compound & space group & system & method & remark & result & experiment \\
\hline
BaSrTa$_{2}$O$_{6}$ & Amm2, No. 38 & +1.6% [100] uniaxial strain & DFT (PBEsol) & - & computed band gap E$_{g}$ 0.0 eV & - \\
Ti$_{2}$PtNiSi$_{4}$ & Pm, No. 6 & -0.5% (001) biaxial strain & DFT (PBEsol) & - & density of states N(E) averaged over approximately E$_{F}$ ± 0.2 eV 0.320 states/eV per atom & - \\
layered lithium niobite & - & -0.5% (11$\bar{2}$0) biaxial strain & DFT (PBEsol) & - & computed band gap E$_{g}$ 1.6 eV & - \\
ordered Sc$_{0.75}$Ga$_{0.25}$N & C2/m, No. 12 & - & DFT (PBEsol) & - & directionally averaged hole effective mass (harmonic mean) 0.462 m_0 & - \\
GaAlBN3 & Cmcm & - & PBE0@PBE & - & computed lowest direct band-gap energy E$_{dir}$ 4.278 eV & - \\
tetragonal thallium monosulfide & I4/mcm, No. 140 & using the TlSe cell parameters & PET-OMat-S (machine-learned potential) & without LO-TO splitting & highest optical phonon frequency at Γ 275 1/cm & - \\
Ga2PSb & Cm & on the lattice of In2PSb & r2SCAN meta-GGA & - & density of states N(E) averaged over approximately E$_{F}$ ± 0.2 eV 0.333 states/eV per atom & - \\
full-Heusler FeCo$_{2}$Si & - & +1% (001) biaxial strain & DFT (PBEsol) & - & Fermi-surface average of v$_{F}$ 2.632 10⁵ m/s; largest local magnetic moment (spin contribution) 2.676 Bohr magnetons; E(ε) − E(0) 1.365 meV per atom; mean in-plane stress (negative in compression) 2.242 GPa & unstrained FeCo2Si (L2_1 full Heusler, Fm-3m): ordered moment 2.6 μB (for Fe, 300 K, XMCD at L2) \\
ordered Hf$_{0.5}$Ti$_{0.5}$O$_{2}$ & I$\bar{4}$m2, No. 119 & +0.8% (001) biaxial strain & MACE-MPA-0 (machine-learned potential) & - & wavenumber of the lowest-lying optical phonon at the Brillouin zone centre (negative if imaginary) -170.2 1/cm & - \\
ordered MgS$_{0.25}$Se$_{0.25}$Te$_{0.5}$ & R3m, rhombohedral & - & PET-OMAD-S (machine-learned potential) & - & ΔH$_{f}$ -1.0 eV per atom & - \\
YRu$_{2}$Si$_{2}$ & I4/mmm, No. 139 & at 8 GPa & DFT (PBEsol) & without LO-TO splitting & highest optical phonon frequency at Γ 441 1/cm & - \\
Na$_{2}$LiScF$_{6}$ & Fm$\bar{3}$m, No. 225 & - & DFT (PBEsol) & - & mass density 2.845 g/cm3; mean nearest-neighbour distance 2.132 Å; a-axis length 7.908 Å; average Sc-site bond length (6 nearest neighbors) 1.991 Å & - \\
LiCaInF$_{6}$ & P$\bar{3}$1c, No. 163 & - & PBE0@PBE & - & computed lowest direct band-gap energy E$_{dir}$ 8.568 eV & - \\
ordered Mg$_{0.5}$Zn$_{0.5}$O & R$\bar{3}$m, No. 166 & +0.5% [11$\bar{2}$0] uniaxial strain & MACE-MPA-0 (machine-learned potential) & - & E(ε) − E(0) 0.170 meV per atom; uniaxial normal stress (compression negative) 1.102 GPa & - \\
AlTaO$_{4}$ (aluminum orthotantalate) & P2/c, No. 13 & - & HSE06 hybrid DFT & - & computed lowest direct band-gap energy E$_{dir}$ 5.458 eV & - \\
Ga$_{2}$AlAs$_{3}$ & P3m1, No. 156 & ordered, space group P3m1, 17% unlike pairs & r2SCAN+D3(BJ) & - & computed lowest direct band-gap energy E$_{dir}$ 1.032 eV & - \\
MgZn$_{2}$O$_{3}$ & I$\bar{4}$m2, No. 119 & -2.4% (001) biaxial strain & DFT (PBEsol) & - & volume 12 Å3/atom & - \\
PbSrTi$_{2}$O$_{6}$ & Pmm2, No. 25 & - & DFT (PBE) & - & Debye temperature from elastic wave velocities 357.9 K & - \\
CoZrH$_{3}$ & Cmcm, No. 63 & ferromagnetic & vdW-DF2 & doubtful & ΔH$_{f}$ -0.4 eV per atom & - \\
CoTi & R-3m & - & r2SCAN+rVV10 & - & computed band gap E$_{g}$ 0.0 eV & CoTi (Pm-3m): band gap 0 eV (a metal, no gap) \\
Nb$_{3}$VC$_{4}$ & Pm$\bar{3}$m, No. 221 & - & SevenNet-0 (machine-learned potential) & - & volume 11 Å3/atom & - \\
GeO$_{2}$ (germanium(IV) oxide) & C222$_{1}$, No. 20 & - & r2SCAN meta-GGA & doubtful & directionally averaged hole effective mass (harmonic mean) 4.193 m_0 & - \\
Li$_{3}$CrS$_{4}$ & P$\bar{4}$3m, No. 215 & - & r2SCAN meta-GGA & - & density of states N(E) averaged over approximately E$_{F}$ ± 0.2 eV 0.450 states/eV per atom; spin polarization near the Fermi level 100 %; shear modulus (VRH average) 5.79 GPa; VRH Young's modulus 15.07 GPa; single-crystal elastic constant C11 31.91 GPa; single-crystal elastic constant C12 3.04 GPa & - \\
ordered GeS$_{0.5}$Se$_{0.5}$ & Pm, No. 6 & +3% biaxial strain in (001), no Poisson relaxation & rVV10 & - & computed lowest direct band-gap energy E$_{dir}$ 1.187 eV & unstrained GeS0.5Se0.5 (alloy, Pnma): smallest direct gap 1.38 eV (polarised absorption and photoreflectance) \\